Calculated properties

Pt5Ag4 (space group I4/mmm)
functional: HISS
average DOS within approximately ±0.4 eV of the Fermi level: 0.342 states/eV per atom

SbInO3 (space group Pna21)
functional: AM05
hole eff. mass (directional harmonic avg.): 1.588 m0

Li2LaAlO4 (space group I-42m, #121), +2.4% equibiaxial strain in (110), other strain components zero
functional: optB88-vdW
calculated energy band gap: 4.33 eV

Ti5HfCN5 (space group P3m1, #156)
functional: DFT (PBEsol)
wavenumber of the lowest-lying optical phonon at the Brillouin zone centre (negative if imaginary): 100.8 cm-1
phonon-limited in-plane resistivity ρ_ab at 300 K: 18.55 μΩ-cm
ρ_c (phonon-limited, 300 K): 21.83 μΩ-cm
e-ph coupling constant: 0.584
conduction-electron mean free path at 300 K: 4.918 nm

Pd10ZnHg (space group C2/m)
functional: DFT (PBEsol)
average DOS within approximately ±0.4 eV of the Fermi level: 1.166 states/eV per atom

alpha-GeSe (space group Pnma, #62), uniaxial [010] strain of -0.5%
functional: r2SCAN+rVV10
lattice parameter along the a axis: 11.01 Å
lattice constant b: 3.784 Å
c: 4.560 Å
D_calc: 5.300 g/cm³
average nearest-neighbour interatomic distance: 2.556 Å
minimum first-shell coordination distance d_min of Se: 2.556 Å
measured: GeSe (orthorhombic layered alpha phase, Pnma): a = 10.84 Å (powder, Pnma setting, X-ray diffraction reference card, on the paper's own axes); unstrained GeSe (orthorhombic, Pnma): density = 5.52 g/cm³

Fe2Ni4MgHgN2 (space group I4/mmm, #139)
functional: PBEsol+SOC
average DOS within approximately ±0.4 eV of the Fermi level: 0.896 states/eV per atom
largest atomic spin magnetic moment: 2.072 μB
magnitude of the largest atomic orbital magnetic moment: 0.089 μB

Cu3AsS4 (space group P-43m, #215)
functional: HSE06 hybrid DFT
remark: without LO-TO splitting
maximum zone-center phonon frequency (no LO-TO splitting): 353 cm-1

VW3 (space group P4/mmm, #123)
functional: MACE-MPA-0 (machine-learned potential)
Voigt–Reuss–Hill shear modulus: 120.9 GPa
E_VRH: 324.3 GPa
ΔE (vs. Fm-3m phase): 14.20 meV atom⁻¹
Poisson's ratio (Voigt–Reuss–Hill average): 0.341
speed of sound (longitudinal, polycrystalline): 5.576 km/s
transverse wave speed c_T in a polycrystalline solid: 2.739 km/s

YLuNb2O8 (space group C2, #5)
functional: r2SCAN meta-GGA
hole eff. mass (directional harmonic avg.): 1.823 m0
maximum zone-centre phonon frequency ω_max of the modelled cell: 811.5 cm-1
enthalpy of mixing ΔH_mix from the C2/c end members YNbO4 and LuNbO4: 1.250 meV atom⁻¹

MoFe3Si2 (space group P4/mmm, #123)
functional: DFT (PBEsol)
formation energy from the elements: -0.46 eV/atom

La3O4Br (space group P4/mmm)
functional: DD-PBE0+SOC
calculated energy band gap: 4.58 eV

Rb2MgCl4 (space group I4/mmm, #139)
functional: v2-sregTM
calculated energy band gap: 5.06 eV

AuInSe2 (space group R3m, #160), at the lattice parameters of TlInSe2
functional: r2SCAN meta-GGA
remark: doubtful
average v_F: 4.476 10⁵ m/s

TiSi2C3 (space group P3m1, #156)
functional: DFT-LDA
remark: doubtful
CBM effective mass: 0.95 m0

GaAl4AsSb4 (space group R3m, #160), under biaxial strain of +1.5% in the (0001) plane
functional: PET-MAD-S 1.6 (machine-learned potential)
volume: 28.8 Å^3/atom